Calculated properties

rSCAN run on cubic double perovskite GaSr₂SbO₆, +2% (110) biaxial strain, out-of-plane dimension fixed finished: calculated bandgap energy = 1.24 eV [measured: unstrained GaSr2SbO6 (I4/m): band gap = 3.52 eV (powder, 295 K, diffuse reflectance)]
rSCAN run on hexagonal Zn₂MgO₃ in P6₃mc, at a pressure of 6 GPa finished: calculated bandgap energy = 1.98 eV [measured: Zn2MgO3 (alloy, P63mc): band gap = 3.99 eV (film, optical transmission)]